Crystal, Space group, Case, Theory, Remark, Result, lab value
GeSi5, #10, at a pressure of 3 GPa, GGA-PBEsol, doubtful, mean electron mass 0.25 m_e, -
Sr2CrN3, #2, -, PET-OMat-S (machine-learned potential), -, volume 16 Å³/atom, "volume = 15.60 Å³/atom (173 K, diffraction)"
MoSSe, Cm, +0.5% biaxial strain in the (100) plane, GFN1-xTB (tight binding), doubtful: it relaxed to a cell whose proportions differ from the given one's by over 8%, "hole mass (harmonic mean over directions) 1.256 m_e; energy relative to the unstrained cell 0.500 meV/atom; mean in-plane stress, positive in tension 0.835 GPa", -
HfZrSnSe6, #156, -, HSE06@PBE, -, calculated band gap 1.2 eV, -
AgH4SbO4, #10, in the AgH4AsO4 lattice, HSE06@PBE, -, calculated smallest direct gap 3.284 eV, -
AgSbTe2 (silver antimony telluride), #131, -, r2SCAN+rVV10, doubtful: it includes the strain energy of another functional's geometry, energy relative to the P4/mmm structure 93.83 meV/atom, -
wurtzite gallium arsenide, -, -0.75% [0001] uniaxial strain, GGA-PBEsol, -, lowest optical phonon at the zone centre (negative if imaginary) 51.61 cm⁻¹, -
Hg2STe, #115, +1% [001] uniaxial strain, GGA-PBEsol, -, volume 30 Å³/atom, -
SeCl4 (selenium tetrachloride), #19, -, PBE+D3(BJ), -, density 2.785 g/cm³; mean distance to the nearest neighbour 2.274 Å; lattice constant a 6.318 Å; lattice constant b 7.039 Å; lattice constant c 11.84 Å; mean distance from the Cl site to its first shell of neighbours 2.298 Å, SeCl4 (C2/c): density = 2.6 g/cm³ (298 K)
HfZrO4 (HZO), #119, [110]–[001] shear strain: +1.5%, GGA-PBEsol, -, energy relative to the unstrained cell 0.202 meV/atom; shear stress 0.324 GPa, -
Na3PtO2, #136, -, MACE-MPA-0 (machine-learned potential), -, energy of formation -1.1 eV/atom, -
Fe2RhNi5, #47, -, SevenNet-0 (machine-learned potential), -, lowest optical phonon at the zone centre (negative if imaginary) 115.7 cm⁻¹, -